Simulation summary

formula & space group & system & method & remark & result & measured \\
\hline
CuBaP & I4$_1$md, tetragonal & - & PBEsol & - & bulk modulus B$_0$ 65 GPa & - \\
NbGa3 & I4/mmm & +1.6% uniaxial strain along [001] & r2SCAN & doubtful & direction-averaged ω$_p$ 2.186 eV; ħω_p,c 2.369 eV & - \\
CaRbSbI$_6$ & P312, trigonal & ε$_{biax}$ = +1.5% in the (0001) plane, all other strains zero & r2SCAN & - & frequency of the lowest Γ-point optical mode (negative values denote imaginary frequencies) 18.13 cm⁻¹ & - \\
Hf$_3$Ca$_2$O$_8$ & C2/m, monoclinic & - & MACE-MPA-0 (machine-learned potential) & - & cell volume per atom 14.4 Å³/atom & - \\
MgBeGe2P4 & I-4 & -2.4% biaxial strain in the (001) plane & HSE06 & - & theoretical band gap 1.79 eV & - \\
Al$_2$CuZnNi$_4$ & Cmmm, orthorhombic & - & LDA & - & average DOS within approximately ±0.2 eV of the Fermi level 0.363 states/eV per atom & - \\
Ba4SiGeS4Se4 & Pm & -1.5% uniaxial strain along [010] & DD-RSH-CAM & - & theoretical minimum direct band gap 3.875 eV & - \\
BiLiRb$_2$ & Cmcm, orthorhombic & - & LDA & doubtful: it includes the strain energy of another functional's geometry & formation enthalpy -0.45 eV/atom & - \\
ordered Mg$_{0.4}$Hg$_{0.2}$Zn$_{0.4}$Te & R3m, rhombohedral & - & PET-OMat-S (machine-learned potential) & - & elastic stiffness coefficient c$_{44}$ 12.72 GPa; Poisson's ratio (Voigt–Reuss–Hill average) 0.323; polycrystalline longitudinal elastic wave velocity v$_l$ 3.309 km/s; transverse sound velocity v$_t$ of the polycrystalline aggregate 1.691 km/s; Debye temperature derived from elastic moduli 175.8 K & - \\
HfTiMnNi & P4mm & - & AM05 & - & formation enthalpy -0.35 eV/atom & - \\
Al$_2$Ge$_2$O$_7$ & C2/m, monoclinic & - & SevenNet-l3i5 (machine-learned potential) & - & cell volume per atom 11.0 Å³/atom & Al2Ge2O7 (C2/c): volume 11.39 Å³/atom (diffraction) \\
ZnCdMgO$_3$ & P-3m1, trigonal & -1% uniaxial deformation along [0001] & MACE-MPA-0 (machine-learned potential) & - & cell volume per atom 11.0 Å³/atom & - \\
InRuBa$_2$O$_6$ & Fm-3m, cubic & under biaxial strain of +1% in the (111) plane & r2SCAN & not the ground state & frequency of the lowest Γ-point optical mode (negative values denote imaginary frequencies) 59.22 cm⁻¹ & - \\
Ca$_3$PI$_3$ & Pm, monoclinic & using the Cd$_3$PI$_3$ cell parameters & GLLB-SC & - & theoretical band gap 2.86 eV & - \\
Pt$_4$Mo & I4/m, tetragonal & under biaxial strain of -1% in the (001) plane & WC & - & average DOS within approximately ±0.2 eV of the Fermi level 0.921 states/eV per atom & - \\
La2Ru4ZnSn3 & P-4m2 & - & PBEsol & - & theoretical band gap 0.00 eV & - \\
SnSeTe & P-3m1, trigonal & - & rVV10 & - & frequency of the lowest Γ-point optical mode (negative values denote imaginary frequencies) 32.28 cm⁻¹ & - \\
AuBaSi$_2$Ge & I4mm, tetragonal & - & r²SCAN+D3(BJ) & - & formation enthalpy -0.42 eV/atom & - \\
antiperovskite InTi$_3$N & - & - & PET-OMat-S (machine-learned potential) & - & frequency of the lowest Γ-point optical mode (negative values denote imaginary frequencies) 162.3 cm⁻¹ & - \\
LuAl2Ga2N5 & R3m & - & SevenNet-l3i5 (machine-learned potential) & doubtful: the cell is unstable against strain in DFT & elastic stiffness coefficient c$_{44}$ 15.14 GPa; Poisson's ratio (Voigt–Reuss–Hill average) 0.370 & - \\
Al$_5$PBi$_2$Sb$_2$ & R3m, rhombohedral & under biaxial strain of +1.6% in the (0001) plane & LDA & - & cell volume per atom 28.7 Å³/atom & - \\
Heusler TiCo2Sn & Fm-3m & - & BLYP & - & magnetic moment 0.50 μ_B/atom & saturation moment per atom 0.472 μB (Heusler, L2_1) \\
Sc2Ru2Al & Immm & +1.6% biaxial strain in the (001) plane & PET-OMat-S (machine-learned potential) & without LO-TO splitting & highest phonon wavenumber at q = 0 (without LO–TO splitting) 351 cm⁻¹ & - \\
CrC2 & P6/mmm & on the lattice of CrB2 & PBEsol+DMFT & - & maximum dynamically screened moment of a d shell in the paramagnetic state 1.908 Bohr magnetons; largest instantaneous d-electron local moment 2.671 Bohr magnetons & - \\